First-principles data

Ca2HfRuO6 (space group C2/m, monoclinic); SevenNet-l3i5 (machine-learned potential); E_f: -2.57 eV/atom
B2 NiMn (space group Pm-3m); MACE-MPA-0 (machine-learned potential); volume: 12.6 Å3/atom [expt.: volume = 13.23 Å³/atom (diffraction)]